Q: What does a Pourbaix diagram (r2SCAN, with tabulated energies of ions and oxides) give for Y₄Ce₃O₁₂ (space group R3) (pH: 7)?
A: The thermodynamic driving force for aqueous decomposition at pH 7 and a potential of 1.23 V is 0.13 eV atom⁻¹, the mole fraction of constituent elements other than O and H leached or evolved as gas at 1.23 V, pH 7 is 57 % and the PBR based on oxygen-containing solid products (pH 7, 1.23 V) is 0.4.

Task: estimate the DFT (r2SCAN) result for V₂CrO₇ (space group C2) (element: Li).
Answer: average voltage V_ave on Li uptake 4.43 V and gravimetric capacity when filled with Li 98 mAh/g

Task: estimate the r2SCAN+U result for FeLaCaO₄ (space group P4/nmm).
Answer: largest local moment 3.80 Bohr magnetons, magnetic polarization J 0.00 T and ferromagnetic stabilization energy relative to the lowest competing magnetic order -235 meV per magnetic atom

Q: What does DFT (PBE) give for CuSbF₇ (space group Imma)?
A: The total magnetic moment per atom is 0.00 μB per atom.

Task: estimate the HSEsol result for Li4Sr3Ge2N6 (space group C2/m).
Answer: mean atomic volume 12.5 Å³/atom
In the lab, Li4Sr3Ge2N6 (C2/m) shows a volume of 12.94 Å³/atom (diffraction).

Task: estimate the DFT (r2SCAN) result for Ba2LaReO6 (space group I4/m).
Answer: largest local moment 0.85 Bohr magnetons, magnetic polarization J 0.00 T, magnitude of the spin polarization at the Fermi level 0.0 % and ferromagnetic stabilization energy relative to the lowest competing magnetic order -19 meV per magnetic atom

Q: What does DFT (r2SCAN) give for Fe₃Ti₂Zr (space group P6₃/mmc)?
A: The mass per unit volume is 6.45 g cm⁻³, the E_coh is 4.80 eV atom⁻¹ and the DOS at EF is 0.969 per eV per atom.

Q: What does rev-vdW-DF2 give for Ti₂KCl₆ (space group P-31m)?
A: The theoretical bandgap is 0.14 eV.

Q: What does hybrid DFT (HSE06) give for palmierite-type Nb₂Ba₃O₈?
A: The theoretical lowest direct bandgap is 6.23 eV, the mass per unit volume is 5.30 g cm⁻³ and the decomposition energy (negative if stable) is 8 meV per atom.

Q: What does DFT (r2SCAN) give for ScKSe₂ (space group R-3m)?
A: The theoretical lowest direct bandgap is 2.35 eV.

Task: estimate the DFT (r2SCAN) result for Pd₂RuZr₆ (space group I4/mcm).
Answer: total magnetic moment per atom 0.00 μB per atom

Task: estimate the DFT (r2SCAN) result for Tc₃Nb₃Rb₂Te₆ (space group P-6).
Answer: mean atomic volume 29.0 Å³/atom